Calculated properties

* α-bismuth ferrite: r2SCAN+rVV10 volume per atom 12.3 Å^3/atom [measured: volume 12.40 Å³/atom (10 K, diffraction)]
* Au3Ag2 in C2/m, at 8 GPa: MACE-MPA-0 (machine-learned potential) (remark: without LO-TO splitting) highest Γ-point phonon frequency 162 cm⁻¹
* cubic gadolinium gallium oxide Gd3GaO in Pm-3m: HSE12s (remark: not the ground state) average DOS within approximately ±0.2 eV of the Fermi level 0.477 states/eV per atom, spin polarization ratio near the Fermi energy 42.54 %, G_Hill 27.84 GPa, E_VRH 74.87 GPa, elastic stiffness coefficient c11 124.2 GPa, elastic stiffness coefficient c12 58.28 GPa
* Cs2BrClF4 in P2/m: LDA hole effective mass mh* harmonically averaged over directions 2.821 m₀, ΔH_mix relative to CsClF2 (Pnnm) and CsBrF2 (Pnnm) 1.271 meV per atom